DFT results

Compound; Symmetry; expt.; Functional; Volume [Å³/atom]
Yb; Fm-3m; Yb (P63/mmc): volume = 41.63 Å³/atom (diffraction); vdW-DF2; 36.6